- Sc₄HfGeSi₂O₁₄ (Cm), using the In₄HfGeSi₂O₁₄ cell parameters: r²SCAN theoretical band-gap energy 4.72 eV
- NiAl (R-3m), +1.6% uniaxial strain along [1-100]: AM05 theoretical band-gap energy 0.00 eV [experimental value: unstrained NiAl (CsCl structure, Pm-3m): band gap 0 eV (metallic, no gap)]
- corundum-type divanadium trioxide (R3̄c), uniaxial strain ∥ [11̄00]: +2%: vdW-DF-cx theoretical band-gap energy 0.00 eV [experimental value: unstrained V2O3 (monoclinic, C2/c): optical gap 0.66 eV (low-temperature insulating phase)]
- TaNbO₅ (Pm), at a pressure of 1.5 GPa: GGA-PBEsol theoretical band-gap energy 1.79 eV
- Ga₂NBr (R3m), at a pressure of 1 GPa: GGA-PBEsol theoretical band-gap energy 1.29 eV
- CuGaSTe (R3m), +2% uniaxial strain along [0001]: GGA-PBEsol theoretical band-gap energy 0.00 eV
- α-Si3N4 (P31c): GFN1-xTB (tight binding) theoretical band-gap energy 4.78 eV [experimental value: optical gap 5.6 eV (powder, diffuse reflectance edge)]
- h-BN (P63/mmc): PBE0@PBE (remark: doubtful: the step to a band edge, which was taken from another method's bands, may not hold here) theoretical band-gap energy 5.53 eV [experimental value: band gap 6.0 eV (hexagonal)]
- Sr₂TiSnO₆ (I4/m), at a pressure of 6 GPa: HSE theoretical band-gap energy 5.05 eV
- CsCl-type TiFe: LDA (VWN) theoretical band-gap energy 0.00 eV [experimental value: band gap 0 eV (CsCl type, a metal, no gap)]
- NbW₃Mo₂ (Amm2): WC theoretical band-gap energy 0.00 eV
- NbTiO₄ (Cmmm): r²SCAN theoretical band-gap energy 0.00 eV
- Ge3Si (R3m), +2.4% biaxial strain in the (11-20) plane: GFN1-xTB (tight binding) (remark: doubtful: so small a gap may close between the k-points) theoretical band-gap energy 0.04 eV
- ordered Ti₃Al₀.₅In₀.₅C (Pmma), +3% equibiaxial strain in (100), other strain components zero: DFT-LDA theoretical band-gap energy 0.00 eV
- W₂MoSi₆ (C222): HSEsol theoretical band-gap energy 0.35 eV
- TlBiSeTe (R3m), under biaxial strain of -2% in the (0001) plane: PBE0@PBE (remark: doubtful: the step to a band edge, which was taken from another method's bands, may not hold here) theoretical band-gap energy 0.83 eV
- ordered Ga₀.₅Al₀.₅P₀.₅Sb₀.₅ (R3m), under biaxial strain of +1% in the (0001) plane: B3LYP theoretical band-gap energy 1.32 eV
- ordered PbZr₀.₅Ti₀.₅O₃ (Pmm2), under biaxial strain of -1% in the (010) plane: GGA-PBE theoretical band-gap energy 2.32 eV
- VTiSi₂ (Cmmm): r2SCAN+rVV10 theoretical band-gap energy 0.00 eV
- PtCu₅ (C2/m): TPSS theoretical band-gap energy 0.00 eV
- ordered Mg₀.₁₂₅Zn₀.₈₇₅O (Cm), uniaxial strain ∥ [100]: +3%: PBE+D3(BJ) theoretical band-gap energy 1.14 eV
- SrCaO2 (R-3m), -2.4% uniaxial strain along [0001]: HSE06+D4 theoretical band-gap energy 4.89 eV
- MgSnO₂ (P4mm): HSE06@PBE theoretical band-gap energy 2.26 eV
- Sr₂Pb₂O₃S (Fmm2): HSE06@PBE theoretical band-gap energy 1.28 eV